Computed values

Calculations on In₃Se₄ (space group R3̄m) (at 2 GPa) with BEEF-vdW yield a computed band gap of 0.00 eV. In the lab, In3Se4 (phase not stated) shows an optical gap of 0.55 eV (approximate, self-doped n-type).

With LDA (VWN), we obtain for Ta₃W₂ (space group I4/mmm) a computed band gap of 0.00 eV.

Calculations on GaTaO₄ (space group P4̄2₁m) with r²SCAN+D3(BJ) yield a computed band gap of 2.96 eV. In experiments on GaTaO4 (P2/c), the band gap is 4.61 eV (powder, diffuse reflectance).

Calculations on Cu₂SiS₃ (space group Cc) (on the lattice of Cu2SiSe3) with r²SCANh yield a computed band gap of 2.26 eV. When unstrained Cu2SiS3 (phase not stated) is measured, the band gap is 2.56 eV.

With HSE06, we obtain for AlGa₄NP₄ (space group P1) (-1.6% biaxial strain in the (001) plane) a computed band gap of 2.22 eV.

Calculations on Ti₃Rh₆In₂Sn (space group Immm) with HSE06 yield a computed band gap of 0.00 eV.

With PBEsol, we obtain for PdCo₂Sn₄ (space group C2/m) (+1.6% biaxial strain in the (100) plane) a computed band gap of 0.00 eV.

With r2SCAN, we obtain for C14H14N4O4 (space group P-1) (+1.5% biaxial strain in the (100) plane) a computed band gap of 1.94 eV.

Calculations on PbBi₂S₄ (space group R3̄m) (-3% biaxial strain in the (0001) plane) with evGW@r²SCAN yield a computed band gap of 1.39 eV.

With vdW-DF, we obtain for Sc₂Ti₂Ir₃ (space group R3̄m) a computed band gap of 0.00 eV.

Calculations on Hf₂FePtSb₂ (space group I4̄2d) (-1.2% biaxial strain in the (001) plane) with HSE06 yield a computed band gap of 1.71 eV.

With PBEsol, we obtain for PtPd3P (space group C2/m) a computed band gap of 0.00 eV.

Calculations on RuNiCu₉Al (space group P3m1) with PBEsol yield a computed band gap of 0.00 eV.

Calculations on Ni2InSn3 (space group Pn-3m) with PBEsol+DMFT yield a computed band gap of 0.00 eV.

With SCAN, we obtain for TlSbTe₂ (space group R3̄m) (at 1.5 GPa) (remark: doubtful: the gap is so narrow that the bands may be crossed or inverted) a computed band gap of 0.06 eV.

Calculations on PF₅ (space group P4/n) with DD-PBE0 yield a computed band gap of 13.41 eV.

Calculations on ordered Sr₀.₅Ca₀.₅F₂ (space group P4/mmm) with DD-RSH-CAM yield a computed band gap of 13.11 eV.

Calculations on ordered InGa₀.₅Al₀.₅O₃ (space group Cm) with LDA yield a computed band gap of 1.80 eV.

With rev-vdW-DF2, we obtain for Hf3RhFe2Al3 (space group P-62m) a computed band gap of 0.00 eV.

With HSE06, we obtain for HfScIr2 (space group Pm-3m) a computed band gap of 0.00 eV.

With revPBE0, we obtain for In₂Al₄P₃As₃ (space group P3m1) a computed band gap of 2.17 eV.

Calculations on Si (space group C2/m) (+2.4% biaxial strain in the (010) plane) with evGW@r²SCAN yield a computed band gap of 1.24 eV. Experimentally, unstrained Si (diamond cubic, Fd-3m) has a band gap of 1.12 eV (300 K, absorptance spectroscopy with Tauc analysis).

With N12, we obtain for TaRuFeIn (space group F4̄3m) (on the lattice of TaRuFeAl) a computed band gap of 0.00 eV.

Calculations on MoVSSe₃ (space group P3m1) with rev-vdW-DF2 yield a computed band gap of 0.00 eV.